When tolbachite (CuCl2) is calculated with revPBE, the V/N is 45.0 Å^3/atom. Experiment gives it a volume of 21.92 Å³/atom (diffraction).
When NaVSi2O6 (C2/c) is calculated with r2SCAN, the bulk modulus B_0 is 125 GPa. Experiment gives NaVSi2O6 (C2/c) a bulk modulus of 114.7 GPa (single crystal, single-crystal XRD in diamond-anvil cell to 11 GPa).
We ran B3LYP on orthorhombic SrH2 and found that its computed electronic band gap is 4.87 eV.
We ran r2SCAN+rVV10 on SiP2O7 (Pa-3) and found that its energy required to separate the solid into free neutral atoms is 5.70 eV/atom.
When YAu2 (I4/mmm) is calculated with PBE0, the V/N is 20.9 Å^3/atom.
We ran BEEF-vdW on spinel MnFe2O4 (Fd-3m) and found that its heat of formation is -1.43 eV/atom. Experimentally, MnFe2O4 (Fd-3m) has a formation enthalpy of -1230 kJ/mol (298 K, thermochemical tables).
We ran r2SCAN+rVV10 on Zn4Si2O7(OH)2·H2O (Imm2) and found that its computed E_g^dir is 3.97 eV.
When Cu4O3 (I41/amd) is calculated with BEEF-vdW, the Cu spin magnetic moment m_s is 0.44 μB. When it is measured, the ordered moment is 0.46 μB (for Cu, on Cu²⁺, the only magnetic site, by neutron diffraction, on a natural single crystal).
We ran B3LYP on MgFe2O4 (Imma) (remark: the highest of several in any direction) and found that its zone-center LO phonon frequency is 707 cm^-1.
When Ir2Ce (Fd-3m) is calculated with r2SCANh, the V/N is 18.5 Å^3/atom.
We ran HISS on cubic CsPbCl3 (Pm-3m) (on the r2SCAN+rVV10 structure) and found that its computed electronic band gap is 2.91 eV.
When vacancy-ordered double perovskite Cs2TeBr6 is calculated with HSE06, the computed E_g^dir is 3.00 eV.
We ran r2SCAN+rVV10 on MoI2 (Cmce) and found that its computed E_g^dir is 1.89 eV.
When scheelite-type ZrGeO4 is calculated with r2SCAN, the lattice parameter a is 4.878 Å and the cell parameter along the c axis is 10.600 Å. When it is measured, a = 4.866, c = 10.55 Å (diffraction).
We ran revPBE on Rb3Ti3O20P5 (Pca21) and found that its lattice parameter a is 18.853 Å, its lattice constant b is 6.416 Å and its cell parameter along the c axis is 15.211 Å. When Rb3Ti3O20P5 (Pca21) is measured, a = 18.297, b = 6.304, c = 14.794 Å (orthorhombic, single crystal, 296.15 K, single-crystal XRD, on the paper's own axes).
We ran LAK on Mg10Si3O14(OH)4 (Pnn2) and found that its computed electronic band gap is 6.30 eV.
We ran r2SCAN on full-Heusler GaVMn2 and found that its total magnetic moment per atom is 1.11 Bohr magnetons per atom. Experiment gives GaVMn2 (Fm-3m) a saturation moment per atom of 0.45 μB (polycrystal, 5 K, SQUID VSM magnetisation).
We ran r2SCAN+rVV10 on DyAs (Fm-3m) (remark: 4f levels left out) and found that its computed electronic band gap is 0.00 eV.
When chalcopyrite MgSiP2 (I-42d) is calculated with r2SCAN, the computed E_g^dir is 1.63 eV. In the lab, it shows a band gap of 2.03 eV (chalcopyrite).
We ran HSE06+D3 on double perovskite WNiBa2O6 and found that its computed E_g^dir is 4.69 eV. Experiment gives it a band gap of 3.2 eV (powder, UV-visible diffuse reflectance).
When TiBr2 (P-3m1) is calculated with r2SCAN, the energy required to separate the solid into free neutral atoms is 3.82 eV/atom.
When pyrite-type MnSe2 is calculated with SCAN, the heat of formation is -0.56 eV/atom. Experiment gives it a formation enthalpy of -180.5 kJ/mol (single crystal, 298.15 K, recalculated from 630-760 K with estimated heat capacity, emf).
We ran r2SCANh on HfCs2F6 (P-3m1) and found that its computed E_g^dir is 9.32 eV.
We ran HSE06+D3 on zinc-blende GaN (F-43m) and found that its V/N is 11.1 Å^3/atom. In experiments on GaN (P63mc), the volume is 11.52 Å³/atom (diffraction).